compound	symmetry	system	functional	remark	result	experiment
monoclinic Ti2HfMg3N6	C2/m	-	r²SCAN	-	cell volume per atom 10 Å³ per atom	-
Pb8STe7	P-1	-	HSE06	-	theoretical max. energy gap near E_F 1.060 eV; theoretical E_gap (HOMO-LUMO) 1.060 eV	-
2H-SnS2	-	-	rev-vdW-DF2	-	theoretical E_g^dir 1.554 eV	smallest direct gap 2.88 eV (optical measurement)
rhombohedral BiIn8As9	R3m	large pair separation	r2SCAN+D3(BJ)	doubtful: it includes the strain energy of another functional's geometry	energy change ΔE on forming the pair from isolated defects -0.058 eV	-
monoclinic InPt4Hf	P2_1/m	Fe_Pt center (next to 3 Hf, 1 In and 8 Pt), 1 of 16 replaced	r²SCAN	-	ΔE_sub 1.0 eV	-
MoZnInF6	P312	(11-20) surface, 11.0 Å film	LDA	doubtful: it includes the strain energy of another functional's geometry	surface energy σ 0.7 J/m²	-
orthorhombic TiS3	Cmcm	sheet, 3-layer-thick film	rVV10	-	ionization potential (IP) 5.5 eV	-
tetragonal AgPdRb2F6	I4/mmm	Vac_F^{0} center (site 2 of 2), periodic cell with 30 atoms	HSE03	doubtful: the run may have ended in a false, metastable or unconverged electronic or spin state	electronic density of states near the Fermi level (within about 0.4 eV) 0.152 states/eV per atom	-
rhombohedral SnLiS2(10-10) surface	R-3m	8.7 Å thick film	optPBE-vdW	doubtful: it includes the strain energy of another functional's geometry	surface energy σ 0.4 J/m²	-
HfMnO4	P2/c	(010) surface, 15.4 Å film	r²SCAN	not the ground state	ionization potential (IP) 7.5 eV	-
tetragonal ZnPd14Sc	P4/mmm	B_i^{0} center, 32 atoms per supercell, pure elements as reference	MS-PBEl	doubtful: it includes the strain energy of another functional's geometry	energy of formation -1.0 eV	-
hexagonal ScRbTe2	P6_3/mmc	-	PBEsol	-	theoretical max. energy gap near E_F 0.740 eV; theoretical E_gap (HOMO-LUMO) 0.740 eV	-
rhombohedral Ni3PdSe6	R3	Vac_Ni^{0} center (site 3 of 3), 30 atoms per supercell, pure elements as reference	BEEF-vdW	doubtful: it includes the strain energy of another functional's geometry	energy of formation 0.9 eV	-
orthorhombic Ni2CoMo3Si3(010) surface	Imm2	8.1 Å thick film	r²SCAN	-	work function φ 4.7 eV	-
monoclinic AgAu4(110) surface	C2/m	6.9 Å thick film	r2SCAN+SOC	-	work function φ 5.1 eV	-
trigonal Mo2VTiN4	P3m1	Sn_V center, 1 of 4 replaced	HSE12s	doubtful: the cells may differ in a second way, such as a distortion that only some of them made, so their differences needn't come from the stated change	electronic density of states near the Fermi level (within about 0.4 eV) 0.305 states/eV per atom	-
rhombohedral OsKF6(11-20) surface	R-3	7.5 Å thick film	PBEsol	-	surface energy σ 0.1 J/m²	-
FeRhPdZn	F-43m	Mn substituting for Fe, 1 in 8	PBEsol	-	a-axis length 5.976 Å; average distance from the dopant site to its 8 nearest neighbors 2.614 Å; ΔV_atom/V_atom 0.290 %	-
orthorhombic AuKRbP	Amm2	C_P center (4-fold site), 1 of 8 replaced	HSE06	-	a-axis length 6.507 Å; b lattice parameter 10.03 Å; c 7.382 Å; average distance from the dopant site to its 2 nearest neighbors 2.063 Å; ΔV_atom/V_atom -0.722 %	-
hexagonal SnGe2C	P-6m2	C_i^{0} center, periodic cell with 32 atoms	HSE06	doubtful: the run may have ended in a false, metastable or unconverged electronic or spin state	total spin moment per cell 0.500 Bohr magnetons	-
rhombohedral ZrV2MnO6	R3	H_i^{0} center, periodic cell with 40 atoms	TM	-	total spin moment per cell 2.999 Bohr magnetons; largest local spin magnetic moment μ_spin 4.347 Bohr magnetons	-
WPt2Cu	P4/mmm	(110) surface, 5.9 Å film	r²SCAN	-	surface energy σ 2.5 J/m²	-
tetragonal W2Ti2N3	I4/mmm	-	optPBE-vdW	-	electronic density of states near the Fermi level (within about 0.4 eV) 0.373 states/eV per atom	-
triclinic Ni2Zr5	P-1	Ni_Zr^{0} center (site 3 of 3), periodic cell with 28 atoms	r2SCAN+SOC	-	electronic density of states near the Fermi level (within about 0.4 eV) 1.042 states/eV per atom	-
tetragonal Cr8V(100) surface	I4/mmm	12.7 Å thick film	MACE-MPA-0 (machine-learned potential)	-	surface energy σ 3.6 J/m²	-
tetragonal Al8Ru(110) surface	I4/mmm	11.9 Å thick film	PET-OMat-S (machine-learned potential)	-	surface energy σ 1.0 J/m²	-
Sn4SbAs2	I-42m	-	PBEsol	-	theoretical E_gap 0.0 eV	-
monoclinic GaLa4Sb(100) surface	C2/c	4.1 Å thick film	r2SCAN+SOC	-	electronic density of states near the Fermi level (within about 0.2 eV) 1.508 states/eV per atom	-
tetragonal RhMg2(110) surface	I4/mmm	11.2 Å thick film	rVV10	-	work function φ 4.2 eV	-
tetragonal Al4ZnNi(110) surface	I4_1/amd	4.1 Å thick film	r²SCAN	-	nearest-neighbor distance averaged over all atoms 2.395 Å; film thickness t from the outermost nuclear positions 2.523 Å; shortest interatomic distance 2.324 Å	-
orthorhombic Pd4Te(010) surface	Fdd2	9.9 Å thick film	r²SCAN	doubtful: it includes the strain energy of another functional's geometry	surface energy σ 1.1 J/m²	-
BeZn3Se4	R3m	(11-20) surface, 9.7 Å film	HSE06	-	ionization potential (IP) 6.3 eV	-